- orthorhombic BiNaS2 (Fddd, No. 70): PBEsol theoretical band gap 0.77 eV [experimental value: BiNaS2 (alloy, Fm-3m): band gap = 1.4 eV (nanostructure, optical absorption)]
- AgZn2GaO4 (I-42m), at 4 GPa: HSEsol theoretical band gap 1.53 eV
- rhombohedral InY3Te6 (R3m, No. 160), using the Bi3InTe6 cell parameters: BLYP theoretical band gap 0.35 eV
- Al4N3P (R3m): MS0 theoretical band gap 0.00 eV
- orthorhombic Mo5Al (Cmmm, No. 65), under biaxial strain of +1.5% in the (010) plane: HSE06 theoretical band gap 0.00 eV
- monoclinic SnTaZrSe6 (Cm, No. 8), using the ZrTaSnS6 cell parameters: r2SCAN+rVV10 theoretical band gap 0.00 eV
- Rb2CdGeO4 (I-4): HSE06 theoretical band gap 4.02 eV
- monoclinic SrO2 (C2/c, No. 15), +0.75% [010]/[001] shear strain: vdW-DF-cx theoretical band gap 2.76 eV
- triclinic Sn4SbAs2 (P1, No. 1): HSE12s theoretical band gap 0.00 eV
- Pb4CdTe5 (C2/m), at 3 GPa: HSE06 theoretical band gap 0.58 eV
- trigonal LuLaGeN2O2 (P3m1, No. 156): B3PW91 theoretical band gap 2.87 eV
- alpha-PbO (P4/nmm, No. 129), +2.25% [100]/[001] shear strain: optB86b-vdW theoretical band gap 1.23 eV [experimental value: unstrained PbO (litharge (α, tetragonal), P4/nmm): band gap = 1.9 eV]